crystal & symmetry & system & theory & remark & result & lab value \\
\hline
LaInTe₂ & R-3m, no. 166 & (0001) face & r²SCAN+rVV10 & - & valence band maximum below the vacuum level 4.30 eV & - \\
In₁₉Se₁₈ & P-3m1, no. 164 & - & r²SCAN+rVV10 & - & computed bandgap 0.00 eV & - \\
tetragonal NaTaO3 & P4/mbm & - & r²SCAN+rVV10 & - & magnetic moment 0.00 μ_B/atom & - \\
Pt₈Cu₄Pb & I4/mmm, no. 139 & - & DFT (r2SCAN) & - & heat of formation -0.03 eV atom⁻¹ & - \\
NaTaSiO₅ & C2/c, no. 15 & - & DFT (r2SCAN) & - & shear modulus G 63 GPa; modulus of elasticity 158 GPa & - \\
GaAsO₄ & Pnma, no. 62 & - & hybrid DFT (HSE06) & - & atomic volume 11.4 A^3/atom & GaAsO4 (P3121): volume = 13.61 Å³/atom (173 K, diffraction) \\
Pm₃₁YbN₃₁S & P-1, no. 2 & - & HSEsol & 4f moments left out; the magnetic order is undecided & magnetic moment 0.02 μ_B/atom & - \\
Ti₃Fe₃AlSb₃ & Imm2, no. 44 & (011) face, no spin & DFT (r2SCAN) & may be polar & surface energy per unit area 1.47 J/m2 & - \\
TiSb₂ & I4/mcm, no. 140 & (312) face & r²SCAN+rVV10 & - & surface energy per unit area 1.14 J/m2 & - \\
CoNi15Cu4 & Cmme & - & DFT (r2SCAN) & - & atomic volume 10.7 A^3/atom & - \\
Sn₆Ge₁₆IrSbO₄₈ & P1, no. 1 & - & r²SCANh & - & computed E_g^SOC 1.49 eV; mass density 5.23 g/cm³; energy relative to competing phases 91 meV/atom & - \\
Ge2SiN4 & R-3 & - & DFT (r2SCAN) & - & heat of formation -0.54 eV atom⁻¹ & - \\
BaB₂O₄ & Pbcn, no. 60 & - & r²SCAN+rVV10 & - & shear modulus G 31 GPa; modulus of elasticity 80 GPa & BaB2O4 (β, R3): Young's modulus = 30 GPa; BaB2O4 (phase not stated): shear modulus = 11 GPa \\
CeThO₄ & P-3m1, no. 164 & (01-13) face & r²SCAN+rVV10 & may be polar & surface energy per unit area 1.30 J/m2 & - \\
NaLi₆V₈B₁₈F₂ & P3m1, no. 156 & - & DFT (r2SCAN) & - & mass density 3.50 g/cm³; energy relative to competing phases 29 meV/atom; atomisation energy per atom 5.50 eV atom⁻¹; D(E_F) 0.32 per eV per atom & - \\
ilmenite-type ZnGeO₃ & - & - & DFT (r2SCAN) & - & atomic volume 9.9 A^3/atom & - \\
Th₂Co₃ & Cmce, no. 64 & - & DFT (r2SCAN) & - & mass density 11.39 g/cm³; energy relative to competing phases 74 meV/atom; atomisation energy per atom 5.28 eV atom⁻¹; D(E_F) 0.78 per eV per atom & - \\
NiPt₅GaAl & P4/mmm, no. 123 & - & DFT (r2SCAN) & - & shear modulus G 91 GPa; modulus of elasticity 242 GPa & - \\
Hf5Ti2Sn2N6 & P-6m2 & - & DFT (r2SCAN) & - & atomic volume 13.3 A^3/atom & - \\
Zr₂PO₂ & P-3m1, no. 164 & - & DFT (r2SCAN) & - & largest local moment 0.13 μ_B; saturation magnetisation μ_0M_s 0.00 T; abs((N_↑ − N_↓)/(N_↑ + N_↓)) at E_F 0.00 %; energy by which FM order is favored over the best competing order -7 meV per magnetic atom & - \\
chalcopyrite AgAlS2 & I-42d & - & r²SCAN+rVV10 & - & heat of formation -0.90 eV atom⁻¹ & - \\
SnAs₂O₇ & P2₁/c, no. 14 & neutral point defect V_O, O-rich & DFT (r2SCAN) & - & defect formation energy 2.44 eV & - \\
NaAl2TaN4 & P-3m1 & - & hybrid DFT (HSE06) & - & computed bandgap 1.82 eV & - \\
Zn₁₄AuInS₁₆ & I-42m, no. 121 & (312) face & DFT (r2SCAN) & may be polar & surface energy per unit area 0.73 J/m2 & - \\
Mo2NiPt3 & Pmmm & - & DFT (r2SCAN) & - & atomic volume 14.4 A^3/atom & - \\
MgAl₂O₄ & Imma, no. 74 & (001) face & DFT (r2SCAN) & may be polar & surface energy per unit area 2.38 J/m2 & MgAl2O4 (spinel, Fd-3m): mean surface energy = 1.8 J/m² (surface enthalpy, average over faces, derived indirectly, oxide melt solution calorimetry) \\
BaNi₂B₂ & I4/mmm, no. 139 & - & DFT (PBEsol) & - & incompressibility 85 GPa & - \\
Ga2GeO5 & Pnnm & - & hybrid DFT (HSE06) & - & computed bandgap 4.48 eV & - \\
Tl₄Cu₃CdF₁₂ & Im-3, no. 204 & - & a learned potential, on slabs that it relaxed and DFT didn't & - & weighted surface energy ⟨γ⟩ from the Wulff construction (slabs optimised with an ML potential, not with DFT) 0.48 J/m2; Wulff area fraction of the main facet family from slabs relaxed with a machine-learning potential but not with DFT 51 %; flatness of the Wulff polyhedron based on surface slabs relaxed only with a machine-learned force field 1; elongation of the Wulff construction from slabs optimized with a machine learning interatomic potential but not with DFT 1; Wulff particle sphericity Ψ (surface slabs relaxed by a machine-learning force field, not DFT) 0.93 & - \\
ZrFeP & Pnma, no. 62 & - & DFT (r2SCAN) & - & heat of formation -1.01 eV atom⁻¹ & - \\
AuInO₂ & Cmcm, no. 63 & - & DFT (r2SCAN) & - & shear modulus G 36 GPa; modulus of elasticity 100 GPa & - \\
Ca₃Pd₁₂Ag & Im-3m, no. 229 & point defect Bᵢ & DFT (r2SCAN) & - & binding energy of a single interstitial B atom 2.19 eV; lattice volume expansion due to a single boron interstitial 7.1 Å³; change in total cell magnetisation on addition of one boron atom 0.00 μ_B & - \\